Computed values

ordered Cd₀.₅Zn₀.₅O in Cm by PET-MAD-S 1.6 (machine-learned potential) → volume 13.8 Å³/atom
Y₃Ni₆Si₂ in Im3̄m, +2.4% strain along [111], no Poisson relaxation by PBE (remark: doubtful) → uniaxial stress, positive in tension 4.815 GPa
NaLuS2 in R-3m by LDA → density 5.360 g/cm³, mean distance to the nearest neighbour 2.686 Å, lattice constant a 3.810 Å, lattice constant c 19.38 Å, mean distance from the Lu site to its 6 nearest neighbours 2.641 Å [measured: a = 3.887, c = 19.706 Å (diffraction)]
HfTaC₂ in P4/mmm by PET-OMat-S (machine-learned potential) (remark: without LO-TO splitting) → highest zone-center phonon 625 cm-1
RhCu2Al6 in C2/m by PBE (remark: doubtful) → density of states within about 0.2 eV of the Fermi level 0.288 states/eV per atom
Sc (scandium) in Im3̄m by r2SCAN → elastic constant C44 25.99 GPa, Poisson's ratio (Hill average) 0.377 [measured: Sc (P63/mmc): Poisson's ratio = 0.268 (single crystal, Hill average of measured single-crystal constants)]
AlB₂N₃ in Cm by mBJ → electron effective mass 1.12 m_e
NbLi in Pm-3m by PBE → formation energy 0.65 eV/atom